TePCl (P3m1); r2SCAN-L; directional harmonic mean hole mass ⟨1/m_h*⟩⁻¹: 1.008 m_0
AsHfPZr (P-6m2); WC (remark: doubtful: it includes the strain energy of another functional's geometry); enthalpy of formation: -1.36 eV atom⁻¹
MgVI4 (P2/m); BEEF-vdW; G_Hill: 7.53 GPa; Hill-averaged Young's modulus: 19.14 GPa; largest local magnetic moment (spin contribution): 2.681 μ_B; VRH Poisson's ratio: 0.271
UAs (P63/mmc), started as NiAs type; LDA; incompressibility: 93 GPa [experiment: UAs (Fm-3m): bulk modulus = 98 GPa (high-pressure X-ray diffraction)]
LaAuCu4 (F-43m); r2SCAN; VRH Poisson's ratio: 0.376; longitudinal wave velocity of the polycrystalline aggregate: 3.887 km/s; transverse wave speed c_T in a polycrystalline solid: 1.731 km/s; elastic Debye temperature θ_D: 231.7 K
PtTa (Pm-3m); r2SCAN+rVV10; DOS near E_F (about ±0.2 eV): 1.303 states/eV per atom; average Fermi velocity: 4.603 10⁵ m/s
OVZr3 (Cmcm), spins alternating (001) planes; r2SCAN; DOS near E_F (about ±0.2 eV): 0.642 states/eV per atom; largest local magnetic moment (spin contribution): 1.859 μ_B; relative energy vs. FM start: 78.85 meV per V atom
Ga2Pt2Sn (P-3m1); PET-OMat-S (machine-learned potential) (remark: without LO-TO splitting); highest optical phonon frequency at Γ: 220 cm^-1
AgMg6Pt2 (P-3m1); HSE06; incompressibility: 71 GPa
ordered TiIn0.5Al0.5 (P4/mmm); AM05 (remark: without LO-TO splitting); highest optical phonon frequency at Γ: 330 cm^-1
cubic perovskite BaO3Si (Pm-3m); HSE06; ρ: 6.589 g/cm3; mean nearest-neighbour (NN) spacing: 2.044 Å; lattice parameter along the a axis: 3.775 Å; mean bond length between the Ba site and its 12 nearest neighbours: 2.669 Å [experiment: BaO3Si (P212121): density = 4.4 g/cm³ (given as specific gravity)]
ordered Ga0.5Al0.5P (P3m1), +1% biaxial strain in the (0001) plane; PBEsol; static ε_r: 11.7
CdHf2Mo (P4/mmm); r2SCAN; ρ: 11.88 g/cm3; mean nearest-neighbour (NN) spacing: 2.897 Å; lattice parameter along the a axis: 3.395 Å; lattice parameter c: 6.855 Å; mean bond length between the Hf site and its 9 nearest neighbours: 2.963 Å
Cu3O5Sr2 (Immm), -2.25% biaxial strain in the (001) plane, other dimensions held; PBEsol+DMFT; long-time d-shell moment in the paramagnet (maximum over sites): 0.768 μ_B; maximum instantaneous local moment of a d shell: 0.943 μ_B
NbPV2 (Cmcm); r2SCAN; lattice parameter along the a axis: 3.300 Å; unit-cell edge length b: 9.225 Å; lattice parameter c: 7.354 Å; ρ: 6.698 g/cm3; mean nearest-neighbour (NN) spacing: 2.416 Å; min. V–1NN distance: 2.361 Å
AgMgP (P4/nmm); BEEF-vdW; cell volume per atom: 18.2 A^3/atom
ordered Ta0.1Nb0.9 (P4/mmm), +2% biaxial strain in the (001) plane; MACE-MPA-0 (machine-learned potential); energy difference ΔE with respect to the unstrained lattice: 9.355 meV per atom; mean biaxial stress (tension positive): 3.888 GPa
CuInSe (R-3m); MACE-MPA-0 (machine-learned potential); C11: 25.40 GPa; C12: 18.01 GPa; C13: 17.78 GPa; C33: 78.18 GPa; C44: 0.48 GPa
VNi7 (Fm-3m), +1% biaxial strain in the (001) plane; SCAN+rVV10 (remark: doubtful); calculated E_g: 0.00 eV
AsCuSn (R-3m); r2SCAN+rVV10; DOS near E_F (about ±0.2 eV): 0.261 states/eV per atom
Cd2PbSn2Te5 (I4mm); PET-OMat-S (machine-learned potential); enthalpy of formation: -0.31 eV atom⁻¹
Li3PrBi2 (P-3m1); MACE-MPA-0 (machine-learned potential); enthalpy of formation: -0.71 eV atom⁻¹
C2Cr2N3Si3 (R3m), at 16 GPa; PBEsol; lattice parameter along the a axis: 2.711 Å; lattice parameter c: 35.99 Å; ρ: 5.528 g/cm3; mean nearest-neighbour (NN) spacing: 1.920 Å; mean bond length between the Cr site and its 6 nearest neighbours: 2.079 Å
S3Y2 (Fddd), -1% biaxial strain in the (001) plane; PBEsol; average electron effective mass: 0.42 m_0
AgBrCaTe (R-3m); r2SCAN+D3(BJ); directional harmonic mean hole mass ⟨1/m_h*⟩⁻¹: 0.562 m_0
In2LaMgNi2 (P-3m1); LDA; DOS near E_F (about ±0.2 eV): 0.775 states/eV per atom
Mg2LaWO6 (R3); mBEEF; DOS near E_F (about ±0.2 eV): 0.543 states/eV per atom
Co5Fe7Pt2 (P4/mmm), at 3 GPa; PBEsol; (V − V_0)/V_0: -1.353 %
V5In (Cmmm); HSE06; calculated E_g: 0.00 eV
NbSbTiZr (I4/mmm); SevenNet-l3i5 (machine-learned potential); enthalpy of formation: -0.21 eV atom⁻¹
RhTa (P4/mmm); HSE06 (remark: doubtful: it includes the strain energy of another functional's geometry); enthalpy of formation: -0.62 eV atom⁻¹
Fe2NiO6Ti (R3); r2SCAN (remark: doubtful); incompressibility: 208 GPa